Computed values

Calculations on CuAg₅ (C2/m) with r2SCAN meta-GGA yield an E_form of 0.06 eV per atom.
With r2SCAN meta-GGA, we obtain for La₂ON (P4/mmm) an E_form of -2.35 eV per atom.
With r2SCAN meta-GGA, we obtain for Mo₂Os₂N (P6₃/mmc) an E_form of -0.27 eV per atom.
Calculations on rhombohedral YOF (R-3m) with r2SCAN meta-GGA yield an E_form of -4.21 eV per atom. Experiment gives YOF (R-3m) a formation enthalpy of -4.266 eV/atom (powder, 298 K, oxide melt drop solution calorimetry).
Calculations on PbY2O2 (I4/mmm) with r2SCAN meta-GGA yield an E_form of -2.80 eV per atom.
Calculations on LaCrN3 (C2/c) with MS2 yield an E_form of -0.87 eV per atom.
With r2SCAN meta-GGA, we obtain for NaGeP (P6₃mc) an E_form of -0.36 eV per atom.
Calculations on MgInSbTe (Pmn2₁) with r²SCAN+rVV10 yield an E_form of -0.56 eV per atom.
Calculations on Nb₂SiCAs₂ (P4̄m2) with r2SCAN meta-GGA yield an E_form of -0.18 eV per atom.
Calculations on LiBiMg₇Sn₃O₁₆ (P2) with r2SCAN meta-GGA yield an E_form of -2.33 eV per atom.
Calculations on CsK₂B₆O₁₀Br (Cm) with PBE0 yield an E_form of -2.45 eV per atom.
With r²SCAN+rVV10, we obtain for monoclinic TlGaSe2 (C2/c) an E_form of -0.67 eV per atom.
With r²SCAN+rVV10, we obtain for zinc-blende GaSb (F-43m) an E_form of -0.20 eV per atom. Experimentally, GaSb (F-43m) has a formation enthalpy of -43.9 kJ/mol (zincblende, 300 K).
With r2SCAN meta-GGA, we obtain for Co₂TeO₆ (P4₂/mnm) an E_form of -1.19 eV per atom.
Calculations on iridium(II) oxide (IrO) (P4₂/mmc) with r2SCAN meta-GGA yield an E_form of -0.30 eV per atom.
With HSE06 hybrid DFT, we obtain for ordered Ge₀.₂₅Si₀.₇₅ (I4̄2d) an E_form of 0.01 eV per atom.
Calculations on selenious anhydride (SeO₂) (Pna2₁) with r²SCAN+rVV10 yield an E_form of -0.71 eV per atom. As measured, SeO2 (P42/mbc) has a formation enthalpy of -225.35 kJ/mol (298 K).
With HSE06 hybrid DFT, we obtain for MgZn3O4 (P-4m2) an E_form of -1.82 eV per atom.
With r²SCAN+rVV10, we obtain for D019 Mg₀.₂₅Cd₀.₇₅ an E_form of -0.06 eV per atom. In the lab, it shows a formation enthalpy of -20.8 kJ/mol for MgCd3 (298 K).
Calculations on pyrochlore Lu2V2O7 (Fd-3m) with r²SCAN+U yield an E_form of -3.18 eV per atom.
Calculations on TlAgZn₇Be₇S₁₆ (P1) with r²SCANh yield an E_form of -0.98 eV per atom.
Calculations on LiTa₂S₆ (P3̄1m) with r²SCAN+D4 yield an E_form of -1.01 eV per atom.
With r²SCAN+rVV10, we obtain for Li7BiGa4O12 (Pmn21) an E_form of -2.05 eV per atom.
With r2SCAN meta-GGA, we obtain for Mg₁₁Zn₄TiS₁₆ (Fmm2) an E_form of -1.39 eV per atom.
With r²SCAN+rVV10, we obtain for IrPdSn₂ (P3̄m1) an E_form of -0.40 eV per atom.
Calculations on GdCuHg₃₀Se₈S₂₄ (Cm) with r²SCAN+rVV10 yield an E_form of -0.27 eV per atom.
Calculations on spinel magnesium scandium selenide (Fd3̄m) with r2SCAN meta-GGA yield an E_form of -1.83 eV per atom.
Calculations on LuScN₂ (R3̄m) with r2SCAN meta-GGA yield an E_form of -2.08 eV per atom.
With r2SCAN meta-GGA, we obtain for tin(II) tungstate (SnWO₄) (C2/c) an E_form of -1.95 eV per atom. In experiments on SnWO4 (phase not stated), the formation enthalpy is -1163 kJ/mol (298 K).
With r2SCAN meta-GGA, we obtain for LiZn3InS5 (P1) an E_form of -1.02 eV per atom.
With r2SCAN meta-GGA, we obtain for Hf3SnO2(AsO4)4 (C2/m) an E_form of -2.25 eV per atom.
Calculations on LaY₂CoNiZnSi₅S (Pmmn) with r2SCAN meta-GGA yield an E_form of -0.93 eV per atom.